formula & space group & experimental value & method & cell volume per atom [Å³ per atom] \\
\hline
Li-Tl-Sn compound Li5TlSn & R3m & - & DFT (r2SCAN) & 18 \\
Cu3Mo2Cl9 (copper molybdenum chloride) & Cm & - & DFT (r2SCAN) & 23 \\
Na4ZnAs2 (sodium zinc arsenide) & R-3m & - & r²SCAN+rVV10 & 26 \\
YbPt & Pnma & volume = 20.63 Å³/atom (diffraction) & DFT (r2SCAN) & 22 \\
Ba3SnO (barium tin oxide) & I4/mcm & Ba3SnO (Pm-3m): volume = 32.34 Å³/atom (diffraction) & DFT (r2SCAN) & 33 \\
technetium mononitride & P42/mmc & - & DFT-PBE & 11 \\
KAgTe2 (potassium silver telluride) & I4/mmm & - & r²SCAN+rVV10 & 31 \\
Sr2Pt3O8 & R-3m & - & DFT-PBE & 15 \\
Co-Ni-Sn compound Co3Ni4Sn & Fmmm & - & DFT (r2SCAN) & 12 \\
Ca-Cd-Pb compound Ca2Cd3Pb & P63/mmc & - & DFT-PBE & 27 \\
ZnHfS3 (zinc hafnium sulfide) & P3m1 & - & r²SCAN+rVV10 & 22 \\
KMg4Sb3 (potassium magnesium antimonide) & P4/mmm & - & DFT-PBE & 31 \\
YRhIn & Pnma & - & DFT-PBE & 22 \\
KCoF4 & Cmc21 & - & DFT (r2SCAN) & 14 \\
Mn2Sc7S10 (manganese scandium sulfide) & C2/m & - & DFT (r2SCAN) & 18 \\
RbPaSe3 & P63/mmc & - & r²SCAN+rVV10 & 34 \\
Li3Mg2RuO6 & C2/m & - & DFT (r2SCAN) & 9 \\
RbHgRhCl6 (rubidium mercury rhodium chloride) & Imma & - & r²SCAN+rVV10 & 28 \\
CsAu2Te (cesium gold telluride) & R-3m & - & r²SCAN+rVV10 & 36 \\
NdPdSi (neodymium palladium silicide) & P63/mmc & - & DFT-PBE & 22 \\
GdRu3C (gadolinium ruthenium carbide) & Pm-3m & - & DFT (r2SCAN) & 14 \\
TlMoF6 (thallium molybdenum fluoride) & C2/m & - & r²SCAN+U & 17 \\
K2La2Ti3O10 & I4/mmm & - & r²SCAN+rVV10 & 13 \\
CuRhS2 (copper rhodium sulfide) & P3m1 & - & DFT (r2SCAN) & 16 \\
Ru2NbSn & Fm-3m & - & DFT-PBE & 16 \\
La2Ni5B4 & C2/m & volume = 12.73 Å³/atom (diffraction) & DFT-PBE & 13 \\
potassium perchlorate & Fmm2 & KClO4 (Pnma): volume = 14.80 Å³/atom (120 K, diffraction) & DFT-PBE & 19 \\
LiAuI2 (lithium gold iodide) & P3221 & - & r²SCAN+rVV10 & 32 \\
thallium cadmium fluoride & P3m1 & - & DFT (r2SCAN) & 17 \\
PrBi6Te (praseodymium bismuth telluride) & Pm & - & DFT (r2SCAN) & 34 \\
SnLaSbO6 & P312 & - & DFT (r2SCAN) & 14 \\
aluminum metaborate & C2221 & - & DFT-PBE & 14 \\